DFT results

| crystal | symmetry | system | functional | remark | result | experiment |
|---|---|---|---|---|---|---|
| CaGaGeH | P3m1, no. 156 | - | r²SCAN | - | bulk modulus K 57 GPa | - |
| CdAl4Sb4S | I-4, no. 82 | - | HSE06+D3 | - | net magnetization 0.00 μB per atom | - |
| CsClF2 | R-3m, no. 166 | - | HSE | - | computed energy gap 5.44 eV | - |
| Ag3PS4 | Pmn21 | - | r²SCAN | - | V/N 21.5 Å³/atom | volume = 21.32 Å³/atom (diffraction) |
| AgCu3In4Se8 | P1, no. 1 | - | HSE | - | p-type Fermi surface complexity factor calculated with the HSE06 hybrid functional 1.5; HSE06 hole effective mass along the lightest direction 0.65 m₀; HSE06 hole effective mass along the heaviest direction 0.75 m₀; minimum same-k energy spacing between the topmost valence band and the next near the valence band maximum in HSE06 0.01 eV; assured p-type complexity factor at the HSE06 level 1.5; assured m*_DOS,h (HSE06) 0.93 m₀ | - |
| LaHBrF | R-3m, no. 166 | - | an estimate of Ce³⁺'s light (r2SCAN+U ΔSCF and a learned potential's force constants) | - | predicted Stokes shift ΔS of the Ce³⁺ activator 0.59 eV; est. emission FWHM per band (Ce³⁺ doublet, 300 K) 357 meV | - |
| CoPt5 | Cmmm, no. 65 | - | r²SCAN | - | net magnetization 0.60 μB per atom | - |
| HfZr3N4 | Pm-3m, no. 221 | - | r²SCAN | - | V/N 11.9 Å³/atom | - |
| CsGdSiS4 | P2_12_12_1, no. 19 | - | an estimate of Ce³⁺'s light (PBEsol ΔSCF and a learned potential's force constants, scaled to measurement) | - | estimated Ce³⁺ 5d→4f emission energy 2.69 eV | - |
| K2Zn2O3 | P2_1/c, no. 14 | H(i) | r2SCAN, against HSE06's band edges | - | acceptor ionization energy ΔE_A from the valence band edge 3.14 eV; H⁺ interstitial formation energy at the top of the valence band (chemical potential from H2 gas) -1.14 eV | - |
| In2TeS2(010) surface | Cc, no. 9 | - | r2SCAN+rVV10 | - | E_vac − E_VBM 5.82 eV | - |
| Li3PdCu3(0001) surface | P6_3/m, no. 176 | - | r²SCAN | - | vacuum work function 3.55 eV | - |
| La3Co2Ga3(100) surface | C2/m, no. 12 | non-spin-polarized | r²SCAN | - | surface energy γ 0.74 J m⁻² | - |
| MgNb2O6 | P-42_1m, no. 113 | - | HSE | - | net magnetization 0.00 μB per atom | - |
| Al2BiAs | I-42d, no. 122 | - | HSE06+D3 | - | V/N 25.9 Å³/atom | - |
| MgZnS2 | Pna2_1, no. 33 | neutral V(Mg), Mg-rich conditions | r²SCAN | - | energy of formation 6.21 eV | - |
| LiGdMo2O8 | P2/c, no. 13 | - | r²SCAN | the magnetic order is undecided | maximum local moment m_max 6.84 μB; net magnetization 0.00 T; energy of the lowest non-ferromagnetic order relative to the ferromagnetic state 0.0 meV per magnetic atom | - |
| RuAsTe | P2_1/c, no. 14 | - | r²SCAN | - | minimum swap energy ΔE_swap over pairs of unlike atoms 0.60 eV | - |
| D022 TiAl3 | I4/mmm, no. 139 | - | r²SCAN | - | elongation of the equilibrium morphology 1.06; flatness of the equilibrium crystal habit 1; Wulff-averaged surface energy 1.706 J m⁻²; E_f of a 5 nm nanoparticle -0.214 eV atom⁻¹; Wadell sphericity of the Wulff polyhedron 0.92 | - |
| Mg8Hg3OsS12 | P1 | - | r²SCAN | - | ρ 4.11 g/cm^3; ΔE vs. competing phases 193 meV/atom; cohesive energy (E_coh) 3.47 eV atom⁻¹ | - |
| Na3LiTeO5 | P-1 | (110) surface | r2SCAN+rVV10 | - | semilocal electron affinity χ = E_vac − E_C 2.40 eV; semilocal IP 5.56 eV | - |
| Cu2CdGeSe2S2 | C2, no. 5 | - | HSE | - | computed energy gap 1.27 eV | - |
| InGaN2 | I-42d, no. 122 | - | r2SCAN+rVV10 | - | ρ 6.67 g/cm^3; ΔE vs. competing phases 31 meV/atom; cohesive energy (E_coh) 4.22 eV atom⁻¹ | - |
| GdNiGa2 | Cmmm | (111) surface | r²SCAN | - | surface energy γ 1.43 J m⁻² | - |
| CdInBr3(010) surface | Pnma, no. 62 | slab: large | the study of adsorption in HSE06+D4 (starting from r2SCAN+rVV10's structures) | - | adsorption energy ΔE_H calculated with HSE06+D4 1.76 eV | - |
| Zr2CoP | P2_1/m, no. 11 | - | r²SCAN | - | G-modulus 87 GPa; E-modulus 219 GPa | - |
| Ba3Mo2O9 | R-3c | (10-14) surface | r²SCAN | - | surface energy γ 0.59 J m⁻² | - |
| Y2Ni12As7 | P-6, no. 174 | - | r²SCAN | - | computed energy gap 0.00 eV | - |
| Sr4PI5 | C2/m, no. 12 | - | r²SCAN | - | ε_∞ (r2SCAN) 3.84 | - |
| In5As3S3 | Cm | - | HSE | - | computed smallest direct gap 1.50 eV; computed energy gap including spin-orbit interaction 1.45 eV | - |
| MgZn4S5 | P3m1, no. 156 | - | r2SCAN+rVV10 | - | ΔE_f -1.09 eV atom⁻¹ | - |
| Ag2C3S3(110) surface | P-1, no. 2 | - | r²SCAN | - | surface energy γ 0.23 J m⁻² | - |